First-principles data

Li2TlBiCl6 (R-3) was studied in r²SCAN, where its computed largest gap near EF equals 3.745 eV and its computed gap between the highest occupied and lowest unoccupied levels equals 3.745 eV.
Measurements on undoped RbScSe2O6 (P63mc) find an optical gap of 4.9 eV (298 K, UV-vis diffuse reflectance). A neutral O vacancy (3-fold site) in RbScSe2O6 (P63mc) (40-atom cell) was studied in r2SCAN+rVV10, where its computed largest gap near EF equals 2.461 eV and its computed gap between the highest occupied and lowest unoccupied levels equals 2.461 eV.
Within rVV10, Si substituting for In (site 3 of 8) in In4S3Se3 (Pm) (1 in 16) is found to have a computed largest gap near EF of 0.384 eV and a computed gap between the highest occupied and lowest unoccupied levels of 0.000 eV.
CuSO₃ (C2/m, No. 12) was studied in r2SCAN+D4, where its computed largest gap near EF equals 2.605 eV and its computed gap between the highest occupied and lowest unoccupied levels equals 0.935 eV.
FePO4 (C2221) was studied in vdW-DF2 (remark: not the ground state), where its computed largest gap near EF equals 0.940 eV and its computed gap between the highest occupied and lowest unoccupied levels equals 0.940 eV.
In experiments on undoped ZnSnO3 (R3c), the band gap is 3.4 eV. Within PBEsol, Re substituting for Sn in LiNbO3-type ZnSnO3 (R3c) (1 in 8) is found to have a computed largest gap near EF of 1.494 eV and a computed gap between the highest occupied and lowest unoccupied levels of 0.000 eV.
A neutral vacancy on the Al sublattice (VAl) (site 1 of 2) in Al₂InBP₄ (Pm, No. 6) (supercell of 32 atoms) was studied in HSE06, where its computed largest gap near EF equals 0.394 eV and its computed gap between the highest occupied and lowest unoccupied levels equals 0.000 eV.
Within HISS, a substitutional S impurity at the Cl site (SCl) (site 2 of 2) in HgTi₂Cl₄ (P1̄, No. 2) (1-in-16 replacement) (remark: doubtful: the cells may be in different spin or electronic states, so their differences needn't come from the stated change) is found to have a computed largest gap near EF of 1.662 eV and a computed gap between the highest occupied and lowest unoccupied levels of 1.662 eV.
Within HSE06, a neutral Si-on-Hg antisite (SiHg) in HgTl₂SiSe₄ (I4̄2m, No. 121) (supercell of 32 atoms) is found to have a computed largest gap near EF of 0.896 eV and a computed gap between the highest occupied and lowest unoccupied levels of 0.896 eV.
Within HSE06, a substitutional Ge impurity at the Bi site (GeBi) in BiLaCs₂Se₄ (P2/m, No. 10) (1-in-4 replacement) is found to have a computed largest gap near EF of 1.401 eV, a computed gap between the highest occupied and lowest unoccupied levels of 0.470 eV, a total spin magnetic moment of the cell of 1 Bohr magnetons and a maximum site-projected spin moment of 0.151 Bohr magnetons.
Within HSE06+D3(BJ), a substitutional Se impurity at the S site (SeS) (site 4 of 4) in TaS₄ (C2/c, No. 15) (1-in-32 replacement) is found to have a computed largest gap near EF of 1.329 eV and a computed gap between the highest occupied and lowest unoccupied levels of 1.329 eV.
A substitutional Hf impurity at the Zn site (HfZn) in zinc metagermanate ilmenite (1-in-8 replacement) was studied in PBEsol0 (remark: doubtful), where its computed largest gap near EF equals 2.593 eV.
Within B3LYP, a neutral vacancy on the S sublattice (VS) (site 5 of 5) in Pt₂Sn₂S₇Te (Cm, No. 8) (supercell of 24 atoms) is found to have a computed largest gap near EF of 0.989 eV and a computed gap between the highest occupied and lowest unoccupied levels of 0.989 eV.
GaAl5PAs5 (Pmm2) was studied in r2SCAN+rVV10, where its computed largest gap near EF equals 1.678 eV and its computed gap between the highest occupied and lowest unoccupied levels equals 1.678 eV.
A neutral vacancy on the S sublattice (VS) in HgCu₂SiS₂Se₂ (C2, No. 5) (supercell of 32 atoms) was studied in HSE06, where its computed largest gap near EF equals 1.153 eV and its computed gap between the highest occupied and lowest unoccupied levels equals 1.153 eV.
BrCl (bromine monochloride) (Cmcm, No. 63) was studied in HSE06+D3(BJ), where its computed largest gap near EF equals 3.039 eV and its computed gap between the highest occupied and lowest unoccupied levels equals 3.039 eV.
When ZnS (P63mc) is measured, the band gap is 3.91 eV (2H, 2 K, gap at Gamma). Within LDA, wurtzite zinc sulfide (P6₃mc, No. 186) is found to have a computed largest gap near EF of 1.873 eV and a computed gap between the highest occupied and lowest unoccupied levels of 1.873 eV.
Within HSE06, In₆P₄AsSb (C2, No. 5) is found to have a computed largest gap near EF of 0.891 eV and a computed gap between the highest occupied and lowest unoccupied levels of 0.891 eV.
In the lab, Sc0.20Al0.80N (wurtzite, P63mc) shows a band gap of 5.4 eV (film, optical absorption). A neutral Sc-on-Al antisite (site 3 of 4) in ScAl4N5 (Cm) (50-atom cell) was studied in revM11, where its computed largest gap near EF equals 9.535 eV and its computed gap between the highest occupied and lowest unoccupied levels equals 9.535 eV.
Al₅Sb₃Te₃ (Pm, No. 6) was studied in M06-SX, where its computed largest gap near EF equals 1.677 eV and its computed gap between the highest occupied and lowest unoccupied levels equals 1.677 eV.
Experimentally, undoped MoO3 (orthorhombic layered, Pnma) has a band gap of 3.0 eV. A substitutional Ge impurity at the Mo site (GeMo) in α-molybdenum trioxide (Pnma, No. 62) (25% Ge doping) was studied in HSE06 (remark: doubtful), where its computed largest gap near EF equals 1.203 eV.
A substitutional Te impurity at the Se site (TeSe) (site 4 of 5) in Mo₃WS₃Se₅ (Pm, No. 6) (1-in-10 replacement) was studied in LDA, where its computed largest gap near EF equals 0.739 eV and its computed gap between the highest occupied and lowest unoccupied levels equals 0.739 eV.
Within HSE06, a neutral vacancy on the Sn sublattice (VSn) in SnSi₃C₂Ge₂ (C2, No. 5) (supercell of 32 atoms) (remark: doubtful: a missing or small moment may come from starting with too little spin, or none) is found to have a computed largest gap near EF of 0.398 eV and a computed gap between the highest occupied and lowest unoccupied levels of 0.000 eV.
Within HSE12, Li₂H₂Zn₂C₂SeO₇ (Cm, No. 8) (widely separated impurity pair) is found to have a computed largest gap near EF of 4.602 eV and a computed gap between the highest occupied and lowest unoccupied levels of 4.602 eV.